CeB6 [Pm-3m] by r2SCAN → volume 10.0 Å³/atom [measured: volume 10.12 Å³/atom (165 K, diffraction)]
B2NP [P-6m2], at 4.5 GPa by PBE+D3 → volume 11.2 Å³/atom
LaLuO3 [P3m1] by PBEsol → volume 14.3 Å³/atom
PtAgCu3 [Cm] by PBE → volume 13.9 Å³/atom
NbRh3 [Pm-3m] by MACE-MPA-0 (machine-learned potential) → volume 15.0 Å³/atom [measured: volume 14.43 Å³/atom (diffraction)]
Sr2ZrRuO6 [I4/m], +2.4% equibiaxial strain in (001) by PBEsol → volume 13.2 Å³/atom
Cd3Al2Pb3C2 [P-6m2], at 3 GPa by PET-OMat-S (machine-learned potential) → volume 22.5 Å³/atom
Zn2SSe [R-3m] by PET-OMat-S (machine-learned potential) → volume 18.0 Å³/atom
NaLaHf2O6 [P4/mmm] by r2SCAN → volume 13.5 Å³/atom
AgCl [P63mc] by MACE-MPA-0+D3(BJ) (machine-learned potential) → volume 26.7 Å³/atom [measured: AgCl (Fm-3m): volume 21.33 Å³/atom (diffraction)]
LiLaVAs2 [Pmmm], +2.4% equibiaxial strain in (100) by PET-OMat-S (machine-learned potential) → volume 20.5 Å³/atom
AlCu [R-3m] by PET-OMat-S (machine-learned potential) → volume 13.6 Å³/atom [measured: AlCu (C2/m): volume 14.03 Å³/atom (diffraction)]
CuInIr4O8 [F-43m], +2.4% uniaxial strain along [110] by MACE-MPA-0 (machine-learned potential) → volume 12.4 Å³/atom
Sr2ScRuO6 [R-3] by MACE-MPA-0 (machine-learned potential) → volume 13.1 Å³/atom
Pt2In3 [P-3m1] by CHGNet 0.3.0 (machine-learned potential) → volume 21.0 Å³/atom
zinc-blende ZnS [F-43m], -1% biaxial strain in the (111) plane by PET-OMAD-S+D3(BJ) (machine-learned potential) → volume 18.4 Å³/atom [measured: unstrained ZnS (F-43m): volume 19.78 Å³/atom (diffraction)]